Compound, Symmetry, Case, Theory, Remark, Result, measured
lead tetrachloride (PbCl₄), I4̄2m, at 1.5 GPa, PET-OMat-S+D3(BJ) (machine-learned potential), -, mean atomic volume 27.6 Å³/atom, "PbCl4 (C2/c) at ambient pressure: volume = 30.40 Å³/atom (150 K, diffraction)"
CaTlSeI, R3m, -, rVV10, without LO-TO splitting, highest phonon wavenumber at q = 0 (without LO–TO splitting) 201 1/cm, -
ordered Sn₀.₂₅Si₀.₇₅, P3m1, -, r2SCAN+rVV10, -, mean atomic volume 23.3 Å³/atom, -
CoAl₅, I4/mcm, -, r2SCAN, -, "ρab (phonon-limited, 300 K) 35.68 μΩ·cm; ρc (phonon-limited, 300 K) 50.34 μΩ·cm; λep 0.265; electron mean free path at 300 K 8.031 nm", -
Mg₂Zn₃CdS₂Se₄, P1, -, HSE06, -, min. optical phonon freq. at Γ (imag. as negative) 54.00 1/cm, -
Ti2PtAl3, Cmmm, -, r2SCAN, -, average DOS within approximately ±0.2 eV of the Fermi level 0.602 states/eV per atom; free-carrier plasma energy averaged over all directions 3.750 eV; direction-averaged resistivity scaling figure of merit (ρ0λ) 14.17 10⁻¹⁶ Ω m², -
MgGaAlSe₂STe, P1, -, HSE06, -, average distance d_avg from S to the 3 nearest atoms 2.355 Å, -
Zn₂GaBiO₆, R3, -, SevenNet-0 (machine-learned potential), -, mean atomic volume 11.6 Å³/atom, -